DFT results

Crystal & Symmetry & Case & observed & Theory & Remark & Result \\
\hline
WReS$_4$ & P$\bar{6}$m2 & - & - & LDA & - & density of states N(E) averaged over approximately E$_F$ ± 0.2 eV 0.599 states/eV per atom; spin polarization near the Fermi level 6.19 %; largest local spin magnetic moment μ$_{spin}$ 0.208 Bohr magnetons \\
zirconia (ZrO$_2$) & P4$_2$/nmc & under +1.12% shear between [110] and [001] & unstrained ZrO2 (tetragonal, P42/nmc): band gap 5.8 eV & GW (G₀W₀@LDA) & - & computed band gap 5.76 eV \\
Al4Sb3Bi & Cm & - & - & PET-OMat-S (machine-learned potential) & - & softest optical mode frequency at q = 0 (negative if unstable) 37.51 1/cm \\
manganese telluride (MnTe) & Fm$\bar{3}$m & - & MnTe (F-43m): highest zone-centre phonon 190 cm⁻¹ (film, 17 K, Raman scattering) & PBE & not the ground state; without LO-TO splitting & highest phonon wavenumber at q = 0 (without LO–TO splitting) 144 1/cm \\
CaNi$_8$Si$_3$ & C2/c & - & - & PBE & - & largest local spin magnetic moment μ$_{spin}$ 0.000 Bohr magnetons \\
SnSi5C6 & R3 & +1.6% biaxial strain in the (0001) plane & - & PBEsol & - & computed minimum direct band gap 2.711 eV \\
β-Sn & I41/amd & at 1 GPa & - & PBEsol+D3(BJ) & - & density of states N(E) averaged over approximately E$_F$ ± 0.2 eV 0.456 states/eV per atom; average Fermi velocity 13.09 10⁵ m/s \\
Fe1 Ru1 Te4 & No. 10 & - & - & WC & - & mean atomic volume 22.0 Å³ per atom \\
SbTaC$_2$ & P3m1 & - & - & LDA & doubtful: it includes the strain energy of another functional's geometry & E$_f$ 0.66 eV atom⁻¹ \\
InB$_3$N$_2$P$_2$ & Pmm2 & - & - & PBE+D3(BJ) & - & E$_f$ 0.27 eV atom⁻¹ \\
SbInS$_2$Te & Imm2 & - & - & HSE06@PBE & - & computed band gap 0.63 eV \\
Nowotny–Juza lithium zinc phosphide & - & uniaxially strained by +1.5% along [110] & - & GW (G₀W₀@PBE) & - & computed minimum direct band gap 2.335 eV \\
Zr$_2$Ag & I4/mmm & - & - & PBEsol & without LO-TO splitting & highest phonon wavenumber at q = 0 (without LO–TO splitting) 199 1/cm \\
HfZrTi$_2$O$_8$ & Cmm2 & uniaxially strained by +0.5% along [100] & - & PBEsol & - & softest optical mode frequency at q = 0 (negative if unstable) 38.95 1/cm \\
CdZnSeTe & Pmm2 & -1.6% biaxial strain in the (100) plane & - & PBE & - & mean atomic volume 29.1 Å³ per atom \\
CdSn$_5$Se$_6$ & Cmm2 & - & - & rVV10 & - & longest Cd–X distance (X = first-shell neighbor) 2.733 Å \\
Fe$_6$Ga$_2$C & P4/mmm & ε$_{biax}$ = -1.2% in the (100) plane & - & PET-OMat-S (machine-learned potential) & - & E$_{strained}$ − E$_{unstrained}$ 3.178 meV per atom; average in-plane stress (tensile positive) -3.849 GPa \\
Zr4CN3 & Cmmm & +1% uniaxial strain along [001] & - & PBE & - & longest Zr–X distance (X = first-shell neighbor) 2.333 Å; strain averaged over the two transverse directions -0.247 % \\
Fe$_3$CoPt$_3$Ni$_5$ & Pmmm & - & - & revPBE & - & density of states N(E) averaged over approximately E$_F$ ± 0.4 eV 0.866 states/eV per atom; spin polarization near the Fermi level -51.63 %; largest local spin magnetic moment μ$_{spin}$ 2.989 Bohr magnetons \\
Pb$_2$HfZrO$_6$ & Fm$\bar{3}$m & - & - & PBEsol & - & mean atomic volume 14.1 Å³ per atom \\
Ga$_3$AlAsP$_2$Sb & Aem2 & - & - & PBEsol & - & crystal density 4.524 g cm⁻³; ⟨d$_{NN}$⟩ 2.406 Å; lattice parameter along the a axis 8.028 Å; b-axis lattice constant 8.012 Å; unit-cell edge length c 11.29 Å \\
LiMg$_2$Pt & Fm$\bar{3}$m & - & - & PET-OMAD-S (machine-learned potential) & - & bulk modulus B 72 GPa \\
Ru$_2$IrNi & P2/m & pressurized to 10 GPa & - & PBEsol & - & computed band gap 0.00 eV \\
PbCdSSe & P4/mmm & - & - & PET-OMat-S (machine-learned potential) & - & bulk modulus B 52 GPa \\